{"formula": "KScNb2O6", "sg": "#38", "xc": "r2SCAN", "electronic density of states near the Fermi level (within about 0.2 eV) [states/eV per atom]": 0.324}
{"formula": "Fe2NiB3", "sg": "#63", "case": "ε_biax = -4.5% in the (001) plane", "xc": "PBEsol", "remark": "doubtful: it includes the strain energy of another functional's geometry", "strain energy E_s [meV atom⁻¹]": 20.09}
{"formula": "WC-type NbN", "sg": "P-6m2", "xc": "AM05", "cell volume per atom [Å³ per atom]": 10.8, "experimental value": "volume 10.44 Å³/atom (diffraction)"}
{"formula": "La2O3", "sg": "#191", "xc": "HSE06@PBE", "calculated direct band gap [eV]": 3.468, "experimental value": "La2O3 (C-form, Ia-3): optical gap 5.6 eV (film, onset of strong absorption, UV absorption edge)"}
{"formula": "KBaZrNbO6", "sg": "#216", "xc": "r2SCAN", "heat of formation [eV per atom]": -3.25}
{"formula": "Pt2Pd2GeSi", "sg": "#8", "xc": "r2SCAN+rVV10", "calculated band-gap energy [eV]": 0.00}
{"formula": "ordered Sn0.125Ge0.125Si0.75", "sg": "#160", "case": "P = 1 GPa", "xc": "PBE", "lowest optical-branch frequency at the BZ center (negative for an imaginary mode) [cm^-1]": 84.92}
{"formula": "V2AgO4", "sg": "#51", "xc": "r2SCAN", "net spin moment [μ_B/atom]": 0.43}
{"formula": "NiB", "sg": "#194", "xc": "r2SCAN", "electronic density of states near the Fermi level (within about 0.2 eV) [states/eV per atom]": 0.495, "mean Fermi velocity ⟨v_F⟩ [10⁵ m/s]": 4.356}
{"formula": "TiSi", "sg": "Cmmm", "case": "-1.6% biaxial strain in the (010) plane", "xc": "PBE", "lowest optical-branch frequency at the BZ center (negative for an imaginary mode) [cm^-1]": 123.3}
{"formula": "ScBa2Au3O7", "sg": "#47", "case": "P = 8 GPa", "xc": "PET-OMat-S (machine-learned potential)", "cell volume per atom [Å³ per atom]": 15.0}
{"formula": "hexagonal Na3Sb", "sg": "#194", "case": "ε_biax = +0.75% in the (0001) plane", "xc": "WC", "remark": "without LO-TO splitting", "highest phonon wavenumber at q = 0 (without LO–TO splitting) [cm^-1]": 199}
{"formula": "Sn2Ge2SeS2Te", "sg": "#6", "case": "uniaxial strain ∥ [001]: +1.6%", "xc": "rev-vdW-DF2", "electron effective mass [m_e]": 0.48}
{"formula": "Ca2BiVO6", "sg": "#87", "xc": "PBE", "calculated direct band gap [eV]": 0.713}
{"formula": "GaAlAsSb", "sg": "#160", "xc": "PBEsol", "remark": "without LO-TO splitting", "highest phonon wavenumber at q = 0 (without LO–TO splitting) [cm^-1]": 352}
{"formula": "rhombohedral KNbO3", "case": "uniaxial strain ∥ [11-20]: +1%", "xc": "PBE", "remark": "doubtful", "distance from Nb to its farthest first-shell neighbor [Å]": 1.944}
{"formula": "PdSe2", "sg": "#61", "xc": "rev-vdW-DF2", "theoretical density [g/cc]": 7.273, "average distance from each atom to its closest neighbor [Å]": 2.505, "lattice parameter a [Å]": 6.184, "lattice constant b [Å]": 6.254, "c-axis lattice parameter [Å]": 6.243, "shortest interatomic distance involving Pd [Å]": 2.588, "experimental value": "density 6.77 g/cm³ (distorted pyrite-type orthorhombic), a = 5.77, b = 5.91, c = 7.73 Å (orthorhombic puckered pentagonal layered, single crystal, 300 K, Pbca setting, single-crystal X-ray diffraction, on the paper's own axes)"}
{"formula": "GeSiN2O", "sg": "#8", "case": "ε_biax = +2% in the (001) plane", "xc": "PBEsol", "distance from N to its farthest first-shell neighbor [Å]": 1.841, "strain along the (001) plane normal [%]": -0.598}
{"formula": "ordered ZrS1.25Se0.75", "case": "isolated sheet, biaxially strained in plane by +0.8%", "xc": "PBEsol", "CBM depth below vacuum [eV]": 5.27}
{"formula": "YScB2N4", "sg": "#8", "xc": "r2SCAN", "mean first-shell distance at the B site [Å]": 2.028}
{"formula": "GeSiPAs", "sg": "#160", "xc": "rev-vdW-DF2", "heat of formation [eV per atom]": 0.20}
{"formula": "Nb2Mo2SSe7", "sg": "#156", "case": "ε_biax = +1% in the (0001) plane", "xc": "PBE+D3(BJ)", "strain energy E_s [meV atom⁻¹]": 2.398, "average in-plane stress (σ_xx + σ_yy)/2 (tensile > 0) [GPa]": 2.017}
{"formula": "AuHO2", "case": "isolated sheet, uniaxial strain ε_xx = -1.5%, x ∥ shortest lattice vector", "xc": "r2SCAN", "remark": "doubtful", "ionisation energy [eV]": 6.73}
{"formula": "IrNiCuAl", "sg": "#99", "xc": "PBE", "electronic density of states near the Fermi level (within about 0.2 eV) [states/eV per atom]": 0.662, "mean Fermi velocity ⟨v_F⟩ [10⁵ m/s]": 3.186}